DFT results

We ran r²SCAN on PdGd₄As₄ (space group No. 160) (remark: the magnetic order is undecided) and found that its largest atomic moment is 7.04 μB, its magnetisation is 0.00 T, its size of the spin polarisation at Fermi level is 0.0 % and its lead of parallel spins over the best other order is -3 meV per magnetic atom.
We ran r²SCAN on uranium dibismuthide (UBi₂) (space group No. 129) and found that its largest atomic moment is 2.53 μB, its magnetisation is 0.00 T, its size of the spin polarisation at Fermi level is 0.0 % and its lead of parallel spins over the best other order is -42 meV per magnetic atom. As measured, UBi2 (P4/nmm) has an ordered moment of 2.1 μB (for U, 80 K).
We ran r²SCAN on LaCo5P3 (space group Cmcm) and found that its largest atomic moment is 0.92 μB, its magnetisation is 0.32 T, its size of the spin polarisation at Fermi level is 32 % and its lead of parallel spins over the best other order is 6 meV per magnetic atom.
We ran r²SCAN on Zn₂Ca₇N₁₀ (space group No. 139) and found that its largest atomic moment is 0.30 μB, its magnetisation is 0.08 T and its size of the spin polarisation at Fermi level is 11 %.
When MnLiSi₂O₆ (space group No. 64) is calculated with r2SCAN+U+rVV10, the largest atomic moment is 3.25 μB, the magnetisation is 0.00 T and the lead of parallel spins over the best other order is -3 meV per magnetic atom.
We ran r²SCAN on YCrB4 (space group Cmmm) and found that its largest atomic moment is 1.68 μB, its magnetisation is 0.00 T, its size of the spin polarisation at Fermi level is 0.0 % and its lead of parallel spins over the best other order is -235 meV per magnetic atom.
When VCo₂O₄ (space group No. 76) is calculated with r2SCAN+U, the largest atomic moment is 2.56 μB, the magnetisation is 0.16 T and the lead of parallel spins over the best other order is -33 meV per magnetic atom. When VCo2O4 (spinel, Fd-3m) is measured, the saturation moment per atom is 0.03 μB.
When ReAgF₆ (space group No. 148) is calculated with r²SCAN, the largest atomic moment is 0.93 μB.
When perovskite potassium vanadium trifluoride is calculated with r2SCAN+U, the largest atomic moment is 2.26 μB, the magnetisation is 0.00 T and the lead of parallel spins over the best other order is -37 meV per magnetic atom.
When RhMn₂Ge (space group No. 216) is calculated with r²SCAN (remark: the magnetic order is undecided), the largest atomic moment is 3.81 μB, the magnetisation is 0.07 T, the size of the spin polarisation at Fermi level is 28 % and the lead of parallel spins over the best other order is -148 meV per magnetic atom.
When WBeCl₅ (space group No. 12) is calculated with r2SCAN+U+rVV10, the largest atomic moment is 1.89 μB, the magnetisation is 0.00 T and the lead of parallel spins over the best other order is -47 meV per magnetic atom.
When BiGdBa₂O₆ (space group No. 148) is calculated with GGA-PBE, the largest atomic moment is 6.76 μB, the magnetisation is 0.00 T and the lead of parallel spins over the best other order is -1 meV per magnetic atom.
We ran r²SCAN on L10 MnPd (space group P4/mmm) and found that its largest atomic moment is 4.12 μB, its magnetisation is 0.00 T, its size of the spin polarisation at Fermi level is 0.0 % and its lead of parallel spins over the best other order is -162.4 meV per magnetic atom. Experiment gives MnPd (CuAuI type, P4/mmm) an ordered moment of 4.4 μB (for Mn, 298 K, neutron diffraction).
When CrCoSm₂O₆ (space group No. 14) is calculated with r²SCAN (remark: 4f moments left out), the largest atomic moment is 2.32 μB, the magnetisation is 0.00 T and the lead of parallel spins over the best other order is -47 meV per magnetic atom.
We ran r2SCAN+rVV10 on MnKHO (space group No. 9) and found that its largest atomic moment is 3.43 μB, its magnetisation is 0.00 T and its lead of parallel spins over the best other order is -184.3 meV per magnetic atom.
We ran r²SCAN on Al₂ScGd (space group No. 123) and found that its largest atomic moment is 7.29 μB, its magnetisation is 0.00 T, its size of the spin polarisation at Fermi level is 0.0 % and its lead of parallel spins over the best other order is -5 meV per magnetic atom.
We ran r²SCAN on CuNi₃MnLa (space group No. 194) and found that its largest atomic moment is 3.57 μB, its magnetisation is 0.57 T, its size of the spin polarisation at Fermi level is 34 % and its lead of parallel spins over the best other order is 82 meV per magnetic atom.
We ran r2SCAN+U+rVV10 on CrOF2 (space group Cc) and found that its largest atomic moment is 1.85 μB, its magnetisation is 0.55 T and its lead of parallel spins over the best other order is 1 meV per magnetic atom.
We ran r²SCAN on ZnMnMg₂ (space group No. 216) and found that its largest atomic moment is 4.07 μB, its magnetisation is 0.67 T, its size of the spin polarisation at Fermi level is 34 % and its lead of parallel spins over the best other order is 139.2 meV per magnetic atom.
We ran r²SCAN on tetragonal lithium gadolinium tungstate (space group No. 82) and found that its largest atomic moment is 6.89 μB, its magnetisation is 0.54 T and its lead of parallel spins over the best other order is 0.0 meV per magnetic atom.
When cobalt fluoride (CoF₂) (space group No. 162) is calculated with r2SCAN+U, the largest atomic moment is 2.66 μB, the magnetisation is 0.34 T and the lead of parallel spins over the best other order is -17 meV per magnetic atom. When CoF2 (rutile, P42/mnm) is measured, the ordered moment is 2.57 μB (powder, for Co, neutron diffraction).
When CoVO3 (space group Cc) is calculated with r2SCAN+U, the largest atomic moment is 2.55 μB, the magnetisation is 0.47 T and the lead of parallel spins over the best other order is -22 meV per magnetic atom.
When SnPtMgEu (space group No. 216) is calculated with GGA-PBE, the largest atomic moment is 6.65 μB, the magnetisation is 0.00 T, the size of the spin polarisation at Fermi level is 0.0 % and the lead of parallel spins over the best other order is -15 meV per magnetic atom.
When CuMn₂Sr₂P₂N (space group No. 71) is calculated with r²SCAN, the largest atomic moment is 3.55 μB, the magnetisation is 0.00 T and the lead of parallel spins over the best other order is -500.6 meV per magnetic atom.
We ran r²SCAN on MnLiIO₆ (space group No. 149) and found that its largest atomic moment is 2.47 μB, its magnetisation is 0.00 T and its lead of parallel spins over the best other order is -5.6 meV per magnetic atom.
We ran r2SCAN+U on Ni₃Sr₂F₁₂ (space group No. 148) (remark: the magnetic order is undecided) and found that its largest atomic moment is 1.75 μB, its magnetisation is 0.21 T and its lead of parallel spins over the best other order is 0.0 meV per magnetic atom.
We ran GGA-PBE on uranium diarsenide (UAs₂) (space group No. 129) and found that its largest atomic moment is 1.48 μB, its magnetisation is 0.00 T, its size of the spin polarisation at Fermi level is 0.0 % and its lead of parallel spins over the best other order is -4 meV per magnetic atom. Experimentally, it has an ordered moment of 1.6 μB (for U, 4.2 K).
We ran r2SCAN+U on MnLi₂KF₆ (space group No. 148) (remark: the magnetic order is undecided) and found that its largest atomic moment is 4.27 μB, its magnetisation is 0.39 T and its lead of parallel spins over the best other order is 0.0 meV per magnetic atom.
We ran r²SCAN on CoTiH₆ (space group No. 216) and found that its largest atomic moment is 0.29 μB, its magnetisation is 0.00 T, its size of the spin polarisation at Fermi level is 0.0 % and its lead of parallel spins over the best other order is -6 meV per magnetic atom.
We ran r2SCAN+U on VCsI₃ (space group No. 194) and found that its largest atomic moment is 2.68 μB, its magnetisation is 0.00 T and its lead of parallel spins over the best other order is -51 meV per magnetic atom. In the lab, it shows an ordered moment of 1.6 μB (CsNiCl3 type, for V, extrapolated to 0 K).
When NiCuO₂ (space group No. 141) is calculated with r2SCAN+U, the largest atomic moment is 1.68 μB, the magnetisation is 0.00 T, the size of the spin polarisation at Fermi level is 0.0 % and the lead of parallel spins over the best other order is -37 meV per magnetic atom.
When infinite-layer CuCaO₂ is calculated with r²SCAN, the largest atomic moment is 0.47 μB, the magnetisation is 0.00 T and the lead of parallel spins over the best other order is -40 meV per magnetic atom. When it is measured, the ordered moment is 0.51 μB (for Cu).